Ca2Cr2Ge2C (I4/mmm); the learned potential PET-OMATPES, at its own relaxed structure and not DFT's; volume after relaxation with a machine learning potential 17.92 Å³ per atom; MLFF-predicted E_form after MLFF relaxation -0.466 eV atom⁻¹; MLIP energy above competing phases (MLIP-relaxed structures) 15 meV per atom
TlAsO3 (R-3); the learned potential PET-MAD, at its own relaxed structure and not DFT's; volume after relaxation with a machine learning potential 19.02 Å³ per atom; MLFF-predicted E_form after MLFF relaxation -1.219 eV atom⁻¹; MLIP energy above competing phases (MLIP-relaxed structures) 42 meV per atom
Rb3Cr4O12 (R3); the learned potential PET-OMATPES, at its own relaxed structure and not DFT's; volume after relaxation with a machine learning potential 16.63 Å³ per atom; MLFF-predicted E_form after MLFF relaxation -2.051 eV atom⁻¹; MLIP energy above competing phases (MLIP-relaxed structures) 65 meV per atom
Li4LaGe2 (Cmmm); the learned potential PET-MAD, at its own relaxed structure and not DFT's; volume after relaxation with a machine learning potential 19.31 Å³ per atom; MLFF-predicted E_form after MLFF relaxation -0.492 eV atom⁻¹; MLIP energy above competing phases (MLIP-relaxed structures) 74 meV per atom
chromic sulfide (Pbcn); the learned potential PET-OMATPES, at its own relaxed structure and not DFT's; volume after relaxation with a machine learning potential 16.68 Å³ per atom; MLFF-predicted E_form after MLFF relaxation -1.072 eV atom⁻¹; MLIP energy above competing phases (MLIP-relaxed structures) 45 meV per atom [experiment: Cr2S3 (phase not stated): formation enthalpy = -432.3 kJ/mol (298.15 K)]
Ca3U2O9 (P-3c1); the learned potential PET-OMATPES, at its own relaxed structure and not DFT's; volume after relaxation with a machine learning potential 15.32 Å³ per atom; MLFF-predicted E_form after MLFF relaxation -3.359 eV atom⁻¹; MLIP energy above competing phases (MLIP-relaxed structures) 110 meV per atom
Cu3MgSe3 (R-3); the learned potential PET-MAD, at its own relaxed structure and not DFT's; volume after relaxation with a machine learning potential 18.60 Å³ per atom; MLFF-predicted E_form after MLFF relaxation -0.496 eV atom⁻¹; MLIP energy above competing phases (MLIP-relaxed structures) 63 meV per atom
Hf9NiAl4 (P63/mmc); the learned potential PET-OMATPES, at its own relaxed structure and not DFT's; volume after relaxation with a machine learning potential 19.40 Å³ per atom; MLFF-predicted E_form after MLFF relaxation -0.321 eV atom⁻¹; MLIP energy above competing phases (MLIP-relaxed structures) 54 meV per atom
ThMn2Fe2Si4 (P4mm); the learned potential PET-OMATPES, at its own relaxed structure and not DFT's; volume after relaxation with a machine learning potential 13.90 Å³ per atom; MLFF-predicted E_form after MLFF relaxation -0.452 eV atom⁻¹; MLIP energy above competing phases (MLIP-relaxed structures) 44 meV per atom
Y2FeO5 (C2/m); the learned potential PET-OMATPES, at its own relaxed structure and not DFT's; volume after relaxation with a machine learning potential 12.62 Å³ per atom; MLFF-predicted E_form after MLFF relaxation -2.997 eV atom⁻¹; MLIP energy above competing phases (MLIP-relaxed structures) -10 meV per atom
MoN (Pm-3m); the learned potential PET-MAD, at its own relaxed structure and not DFT's; volume after relaxation with a machine learning potential 11.49 Å³ per atom; MLFF-predicted E_form after MLFF relaxation -0.436 eV atom⁻¹; MLIP energy above competing phases (MLIP-relaxed structures) 93 meV per atom [experiment: MoN (P63mc): volume = 10.01 Å³/atom (diffraction); MoN (phase not stated): formation enthalpy = -17 kcal/mol, or -0.369 eV/atom]
K4Li2Pr4Bi5 (P-3m1); the learned potential PET-OMat, at its own relaxed structure and not DFT's; volume after relaxation with a machine learning potential 41.20 Å³ per atom; MLFF-predicted E_form after MLFF relaxation -0.626 eV atom⁻¹; MLIP energy above competing phases (MLIP-relaxed structures) 6 meV per atom
NaPd2O4 (Pm); the learned potential PET-MAD, at its own relaxed structure and not DFT's; volume after relaxation with a machine learning potential 13.48 Å³ per atom; MLFF-predicted E_form after MLFF relaxation -0.784 eV atom⁻¹; MLIP energy above competing phases (MLIP-relaxed structures) 78 meV per atom
K4SmZn3 (P-3m1); the learned potential PET-OMat, at its own relaxed structure and not DFT's; volume after relaxation with a machine learning potential 44.47 Å³ per atom; MLFF-predicted E_form after MLFF relaxation -0.140 eV atom⁻¹; MLIP energy above competing phases (MLIP-relaxed structures) 38 meV per atom
Rb3Cr2H9 (R3m); the learned potential PET-OMATPES, at its own relaxed structure and not DFT's; volume after relaxation with a machine learning potential 16.26 Å³ per atom; MLFF-predicted E_form after MLFF relaxation -0.235 eV atom⁻¹; MLIP energy above competing phases (MLIP-relaxed structures) 12 meV per atom
Ac3SiBi2 (P-3m1); the learned potential PET-MAD, at its own relaxed structure and not DFT's; volume after relaxation with a machine learning potential 39.00 Å³ per atom; MLFF-predicted E_form after MLFF relaxation -0.954 eV atom⁻¹; MLIP energy above competing phases (MLIP-relaxed structures) 65 meV per atom